Task: estimate the r2SCAN meta-GGA result for In6Si2O7 (space group P-3).
Answer: E_f -1.74 eV/atom

Task: estimate the r2SCAN+U result for Ba8Mn3Os4WO24 (space group R-3m) (remark: the magnetic order is undecided).
Answer: max. atomic moment 4.19 Bohr magnetons, magnetisation μ_0M 0.00 T and E(lowest non-FM order) − E(FM) -21 meV per magnetic atom

Task: estimate the r2SCAN meta-GGA result for Mn3Ir25 (space group R3).
Answer: G 210 GPa and elastic modulus 521 GPa

Task: estimate the r2SCAN+rVV10 result for Zn3Sb2P4 (space group P2_1).
Answer: average volume per atom 23.2 A^3/atom

Q: What does r2SCAN meta-GGA give for PtTiTe4 (space group P-3m1)?
A: The average volume per atom is 28.0 A^3/atom.

Q: What does HSE06 hybrid DFT give for pyrochlore Gd2Zr2O7?
A: The computed smallest direct gap is 4.71 eV.

Task: estimate the r2SCAN+rVV10 result for r-BS.
Answer: K_0 60 GPa
Measurements on BS (R-3m) find a bulk modulus of 42.2 GPa (rhombohedral r-BS, powder, 300 K, synchrotron X-ray diffraction in diamond anvil cell).

Q: What does r2SCAN+rVV10 give for Tm3Os (space group Pnma)?
A: The ρ_calc is 11.69 g/cm³ and the D(E_F) is 0.60 per eV per atom.

Q: What does r2SCAN meta-GGA give for CuGa (space group P4/mmm)?
A: The E_f is -0.07 eV/atom.

Task: estimate the r2SCAN+rVV10 result for Fe3Ni3Sb4 (space group Cm) (remark: the magnetic order is undecided).
Answer: max. atomic moment 2.85 Bohr magnetons, magnetisation μ_0M 0.57 T, magnitude of the spin polarisation of the Fermi-level density of states 24 % and E(lowest non-FM order) − E(FM) 0.0 meV per magnetic atom

Task: estimate the r2SCAN+rVV10 result for MnCu4C2S2 (space group P-42m).
Answer: average volume per atom 14.4 A^3/atom

Q: What does r2SCAN0 give for Li3AlF6 (space group P2_1/c)?
A: The computed smallest direct gap is 12.39 eV and the ρ_calc is 3.02 g/cm³.

Q: What does r2SCAN+rVV10 give for IrO(AsO4) (space group Pnma)?
A: The ρ_calc is 6.58 g/cm³, the formation energy with respect to competing phases is 93 meV per atom, the cohesive energy (E_coh) is 4.52 eV/atom and the D(E_F) is 0.29 per eV per atom.

Task: estimate the r2SCAN meta-GGA result for LuYMoFe3 (space group P63mc).
Answer: magnetic moment per atom 0.00 μB/atom

Task: estimate the r2SCAN meta-GGA result for KAgF4 (space group I4/mcm).
Answer: E_f -1.94 eV/atom

Q: What does PBEsol+DMFT at 600 K with a fixed double counting, paramagnetic give for Mg2NiTi5N8 (space group R-3m)?
A: The gap in the paramagnetic DMFT spectral function is 0.0 eV, the DMFT mass enhancement is 2.98, the γ per formula unit (DMFT) is 43.6 mJ/(mol K²), the largest instantaneous local magnetic moment along one axis from DMFT is 1.56 Bohr magnetons and the maximum persistent local moment μ_loc (one Cartesian component, paramagnetic DMFT) is 1.36 Bohr magnetons.